Calculated properties

With HSE06, we obtain for manganese diphosphide (MnP2) [No. 191] (remark: not the ground state) a net magnetic moment μ of 0.00 μB/atom.
Calculations on Zr4RuCu [Cmmm] (+0.5% biaxial strain in the (100) plane) with PET-OMAD-S (machine-learned potential) yield a V/N of 18.7 A^3/atom.
Calculations on epsilon-dititanium nitride with r2SCAN-L yield a V/N of 12.3 A^3/atom. In the lab, Ti2N (P42/mnm) shows a volume of 12.37 Å³/atom (diffraction).
With HSE06, we obtain for MoVAl6 [No. 123] an electronic density of states near the Fermi level (within about 0.2 eV) of 0.320 states/eV per atom, a GH of 92.26 GPa, a Hill-averaged Young's modulus of 227.7 GPa, an elastic constant C11 of 217.4 GPa, an elastic constant C12 of 137.4 GPa and an elastic constant C13 of 74.48 GPa.
With HSE06, we obtain for LaIr2Al3 [No. 191] (remark: doubtful: it includes the strain energy of another functional's geometry) an E_form of -0.90 eV/atom.
Calculations on La2Pd2O3N [No. 69] with PBEsol yield a Debye temperature ΘD from the average sound velocity of 385.2 K.
Calculations on In2Ga3P3As2 [R3m] (+0.5% biaxial strain in the (11-20) plane) with r2SCAN yield an E_strain of 0.564 meV atom⁻¹ and an average in-plane stress (tensile positive) of 0.766 GPa.
Calculations on Ti2Sn [No. 194] with HISS yield a V/N of 17.7 A^3/atom. As measured, it has a volume of 17.81 Å³/atom (diffraction).
With N12, we obtain for KNa2AuS2 [No. 58] (remark: without LO-TO splitting) a highest optical phonon frequency at Γ of 373 1/cm.
Calculations on TiCu2Al [No. 225] (+3% [110] uniaxial strain, lateral dimensions fixed) with AM05 yield an electronic density of states near the Fermi level (within about 0.2 eV) of 0.441 states/eV per atom, an average Fermi velocity of 4.790 10⁵ m/s, an E_strain of 9.261 meV atom⁻¹ and a uniaxial tensile stress (negative in compression) of 7.360 GPa.
With PBEsol, we obtain for SrMgZn4 [No. 191] an E_form of -0.21 eV/atom.
With r2SCAN, we obtain for V2SiSb3 [P-4m2] (on the lattice of Ti2SiSb3) a ρ0 × λ (∥ c) of 45.95 10⁻¹⁶ Ω m².